DFT results

formula; space group; method; result; experimental value
SrCaSiO₄; P2₁/c, #14; HSE; theoretical minimum direct band gap 6.41 eV; -
ordered Ga₀.₈Al₀.₂N; I4̄m2, #119; HSE; "theoretical minimum direct band gap 3.38 eV; theoretical SOC-corrected band gap 3.37 eV"; Ga0.8Al0.2N (alloy, P63mc): band gap = 3.81 eV (film, photoluminescence peak), optical gap = 3.88 eV (film, 298 K, n-type, on sapphire, transmission cut-off near 320 nm, optical transmission)
La₂PtO₄; I4/mmm, #139; HSE; theoretical minimum direct band gap 2.29 eV; -
Al₂TeO₆; P321, #150; HSE; "theoretical minimum direct band gap 5.26 eV; theoretical SOC-corrected band gap 5.27 eV; crystallographic density Dx 5.36 g/cc; energy above the lowest-energy combination of other phases 66 meV atom⁻¹"; -
weberite-type La₃NbO₇; Pnma, #62; HSE; "theoretical minimum direct band gap 4.48 eV; theoretical SOC-corrected band gap 4.47 eV"; La3NbO7 (phase not stated): band gap = 3.9 eV (powder)
Ba₂GaAs₂F; Ibam, #72; HSE06+D3; "theoretical minimum direct band gap 1.28 eV; theoretical SOC-corrected band gap 1.28 eV; crystallographic density Dx 5.37 g/cc; energy above the lowest-energy combination of other phases 54 meV atom⁻¹"; -
InAlN2; Pmc21; HSE; "theoretical minimum direct band gap 2.51 eV; theoretical SOC-corrected band gap 2.51 eV"; Al0.5In0.5N (alloy, wurtzite, P63mc): optical gap = 2.56 eV (film, sputtered on sapphire, degenerate n-type 10^20-10^21 cm-3, Burstein-Moss shifted)
K₂ZrO₂(O₂); C2/c, #15; HSE; theoretical minimum direct band gap 5.41 eV; -